With HSE06@PBE, we obtain for PbSnS$_2$ in Cm (remark: doubtful: the gap is so narrow that the bands may be crossed or inverted) a calculated band gap of 0.1 eV. Experimentally, PbSnS2 (Pnma) has an optical gap of 1.05 eV. With DFT-PBEsol, we obtain for K3TaNb2O9 in P4mm a calculated band gap of 1.5 eV. Calculations on Ca$_2$SnGeF$_8$ in P4mm with MS2 yield a calculated band gap of 3.8 eV. Calculations on Ga$_2$AlB$_2$N$_5$ in Imm2 with HSE06@PBE yield a calculated band gap of 4.2 eV. Calculations on NbMo$_2$TaS$_8$ in P$\bar{6}$m2 (at 4 GPa) with GFN1-xTB (tight binding) yield a calculated band gap of 0.0 eV. Calculations on Ge$_7$Si$_3$ in R3m with DFT-HSE06 yield a calculated band gap of 1.1 eV. Calculations on LiNbNCl in P$\bar{6}$m2 with optB86b-vdW yield a calculated band gap of 0.0 eV. With DFT-r2SCAN, we obtain for Na2CdF2Cl2 in P4/mmm a calculated band gap of 3.8 eV. With DFT-PBEsol, we obtain for AlBN$_2$ in R3m (+0.5% uniaxial strain along [0001]) a calculated band gap of 3.0 eV. Calculations on BaCu2PBr in I4mm with PBE+D3 yield a calculated band gap of 0.2 eV. Calculations on 2H-SnS2 in P-3m1 (-1% uniaxial strain along [1-100]) with DFT (LDA) yield a calculated band gap of 1.0 eV. In the lab, unstrained SnS2 (2H polytype, hexagonal layered, P-3m1) shows a band gap of 2.25 eV (single crystal, 300 K, FTIR optical absorption). Calculations on AlGaO$_3$ in R3c with DFT-PBEsol yield a calculated band gap of 3.9 eV. In experiments on AlGaO3 (alloy, R-3c), the band gap is 6.45 eV (film, XPS energy-loss onset). Calculations on KLiNb$_2$O$_6$ in R32 (at 12 GPa) with HSE06@PBE yield a calculated band gap of 4.0 eV. With DFT (LDA), we obtain for iron monoantimonide in Cmcm (-0.8% biaxial strain in the (001) plane) a calculated band gap of 0.0 eV. With DFT-PBEsol, we obtain for Re$_3$B in Cmcm (-1.5% biaxial strain in the (001) plane, other dimensions held) a calculated band gap of 0.0 eV. Measurements on unstrained Re3B (Cmcm) find a band gap of 0 eV (a metal, no gap). Calculations on NaBaZrBiO6 in F-43m (+1% biaxial strain in the (001) plane, other dimensions held) with DFT-PBEsol yield a calculated band gap of 1.2 eV. Calculations on rock-salt yttrium monoarsenide in Fm$\bar{3}$m (on the lattice of ErAs) with DFT-PBEsol yield a calculated band gap of 0.0 eV. Calculations on MgHg$_3$S$_3$Se in Pm (+2% biaxial strain in the (001) plane) with optB88-vdW (remark: doubtful: the gap is so narrow that the bands may be crossed or inverted) yield a calculated band gap of 0.1 eV. Calculations on GaAlAs2 in C222 (-1.5% biaxial strain in the (010) plane) with DFT (LDA) yield a calculated band gap of 0.8 eV. Calculations on SnGeO$_4$ in Cmmm with PBE0@PBE yield a calculated band gap of 3.5 eV. With DFT-PBEsol, we obtain for InGaSTe in Fmmm a calculated band gap of 0.0 eV. With DFT-PBE, we obtain for Cd$_2$HgTe$_3$ in F222 (remark: doubtful: the gap is so narrow that the bands may be crossed or inverted) a calculated band gap of 0.1 eV. Calculations on Na$_3$BaLuSe$_4$ in P$\bar{4}$3m with HSE06@PBE yield a calculated band gap of 3.3 eV. Calculations on TaSSe in P6$_3$mc with revTPSS yield a calculated band gap of 0.0 eV. In experiments on TaSSe (phase not stated), the band gap is 0 eV (a metal, no gap). With HSE06@PBE, we obtain for K$_2$SrH$_2$Br$_2$ in P4/mmm (at 2 GPa) a calculated band gap of 3.9 eV. With HSE03, we obtain for rutile (titanium(IV) oxide) a calculated band gap of 3.1 eV. In experiments on it, the band gap is 3.0 eV (rutile, direct). Calculations on Y$_2$GeTiO$_6$ in R32 with DFT-r2SCAN yield a calculated band gap of 0.8 eV. Calculations on LiMgPt$_4$ in P$\bar{6}$ with LAK yield a calculated band gap of 0.0 eV. Calculations on Sr$_2$TiSnO$_6$ in Pmm2 with DFT-HSE06 yield a calculated band gap of 3.9 eV. Calculations on Pb$_2$MoWO$_8$ in I$\bar{4}$ (-3% uniaxial strain along [110], other dimensions held) with HSE06@PBE yield a calculated band gap of 3.8 eV. With DFT-HSE06, we obtain for Zr2Ge2SO in P4mm a calculated band gap of 0.0 eV. With PBE+D3(BJ), we obtain for MgSn$_2$CdS$_4$ in Cmmm a calculated band gap of 0.0 eV.